crystal & symmetry & case & functional & remark & result & lab value \\
\hline
CuAl & P6̄m2, No. 187 & uniaxial strain ∥ [11̄00]: +2% & PET-MAD-S 1.6 (machine-learned potential) & without LO-TO splitting & highest-frequency Γ mode without LO–TO splitting 312 cm⁻¹ & - \\
ordered TiSe₀.₇₅Te₁.₂₅ & P3m1, No. 156 & in the unit cell of Mo₄Se₃Te₅ & rev-vdW-DF2 & - & N(E) within ~0.4 eV of EF 0.807 states/eV per atom & - \\
Ga₇P₂As₅ & R3m, No. 160 & - & DFT (LDA) & - & mh* (harmonic average over directions) 0.087 m_0 & - \\
SnHfS₄ & P3m1, No. 156 & [11̄00]–[112̄0] shear strain: +2.25% & GW (G₀W₀@PBE) & - & calculated band gap 1.9 eV & - \\
KFeSe2 & C2/c & +2% biaxial strain in the (001) plane, other dimensions held & DFT (r2SCAN) & - & max. atomic spin moment ms 3.357 μ_B; E_strained − E_unstrained 2.632 meV per atom; half-trace of the in-plane stress tensor (compression negative) 0.689 GPa & unstrained KFeSe2 (C2/c): ordered moment = 3 μB (for Fe, moment perpendicular to chain) \\
PdNa₂C₂ & P3̄m1, No. 164 & under 2.5 GPa pressure & BLYP & - & mean atomic volume 18 Å^3/atom & - \\
VWSe₄ & Cmmm, No. 65 & - & DFT-PBE & - & magnetic moment per atom 0.1 Bohr magnetons per atom & - \\
Sc₂BiLaO₆ & R32, No. 155 & - & RPBE & - & mean atomic volume 14 Å^3/atom & - \\
antifluorite dicalcium stannide & - & - & PET-OMat-S (machine-learned potential) & - & Hill shear modulus 20.55 GPa; Young's modulus (Voigt–Reuss–Hill average) 50.35 GPa; C11 63.42 GPa; C12 14.05 GPa; C44 18.18 GPa; νH 0.225 & - \\
ordered CuCl₀.₅I₀.₅ & P4mm, No. 99 & - & MACE-MPA-0+D3(BJ) (machine-learned potential) & - & mean atomic volume 21 Å^3/atom & - \\
ZnSiN₂ (zinc silicon nitride) & R3m, No. 160 & - & GW (G₀W₀@PBE) & - & calculated band gap 1.8 eV & - \\
fluorite titania & - & - & DFT-PBEsol & doubtful: it includes the strain energy of another functional's geometry & relative energy (anatase structure taken as zero) 256.2 meV per atom & - \\
wurtzite cadmium selenide & P6₃mc, No. 186 & -1.6% biaxial strain parallel to (0001) & PW91 & - & mean atomic volume 29 Å^3/atom & unstrained CdSe (P63mc): volume = 28.05 Å³/atom (diffraction) \\
PbTiSrBaO₆ & Pmm2, No. 25 & - & DFT (r2SCAN) & - & calculated direct gap Eg,dir 2.238 eV & - \\
Ag₃Ca₃AsP₂ & P6̄2c, No. 190 & - & DFT (LDA) & - & calculated band gap 0.0 eV & - \\
Ag2Se & Fm-3m & -2.4% biaxial strain in the (001) plane & PBE+D3(BJ) & - & E_strained − E_unstrained 0.361 meV per atom; half-trace of the in-plane stress tensor (compression negative) -0.136 GPa & - \\
SnAu₂La₂As & P6̄m2, No. 187 & - & DFT-PBE & - & mean atomic volume 26 Å^3/atom & - \\
Y₂La₄O₉ & C2/m, No. 12 & - & DFT-PBE & - & lattice constant a 13.90 angstrom; unit cell dimension b 3.865 angstrom; unit-cell edge length c 9.038 angstrom; mass density 6.166 g/cm^3; average nearest-neighbor distance 2.326 angstrom; conventional unit-cell parameter β 103.3 deg & - \\
skutterudite Ru₄CeP₁₂ & - & - & DFT (LDA) & - & mean atomic volume 15 Å^3/atom & - \\
B1 tin carbide & - & - & SevenNet-l3i5 (machine-learned potential) & - & mean atomic volume 14 Å^3/atom & - \\
AlBNAs & P6̄m2, No. 187 & - & r2SCAN+D3(BJ) & - & calculated direct gap Eg,dir 0.551 eV & - \\
GaNi₂Eu & Pnma, No. 62 & - & PBE+U & - & magnetic moment per atom 1.8 Bohr magnetons per atom & - \\
AlGa₂As₃ & Imm2, No. 44 & +2% biaxial strain parallel to (001) & PET-OMAD-S+D3(BJ) (machine-learned potential) & - & minimum optical phonon frequency ω_min at the Γ point (imaginary modes negative) 70.97 cm⁻¹ & - \\
Ge3Si3N8 & P-6 & +3% uniaxial strain along [0001], other dimensions held & PBE0@PBE & - & calculated direct gap Eg,dir 5.214 eV & - \\
Ti₂PbBaO₆ & Pm, No. 6 & - & DFT-PBE & - & calculated direct gap Eg,dir 1.992 eV & - \\
LaSnAlTiO6 & F-43m & - & DFT-PBE & - & calculated direct gap Eg,dir 2.147 eV & - \\
Ta₄SrEu₃O₁₄ & Immm, No. 71 & - & PBE+U & - & lattice constant a 4.007 angstrom; unit cell dimension b 7.825 angstrom; unit-cell edge length c 19.80 angstrom & - \\
SbInNi₂O₆ & R3, No. 146 & - & HSE03 & - & calculated direct gap Eg,dir 2.421 eV; max. atomic spin moment ms 1.683 μ_B & ordered moment = 1.89 μB (trigonal corundum-related Ni3TeO6 type, for Ni, 1.7 K, neutron powder diffraction) \\
InGaAsSb & P3m1 & - & CHGNet 0.3.0 (machine-learned potential) & - & minimum optical phonon frequency ω_min at the Γ point (imaginary modes negative) 23.08 cm⁻¹ & - \\
AlFeSr₂O₅ & Ima2, No. 46 & - & DFT (r2SCAN) & - & magnetic moment per atom 0.0 Bohr magnetons per atom & - \\
NaBiS₂ (sodium bismuth sulfide) & Cccm, No. 66 & - & r2SCAN+D3(BJ) & doubtful & mh* (harmonic average over directions) 0.220 m_0 & - \\
VZr₂Se₆ & - & 2D slab & hybrid DFT (HSE06) & - & max. atomic spin moment ms 1.582 μ_B & - \\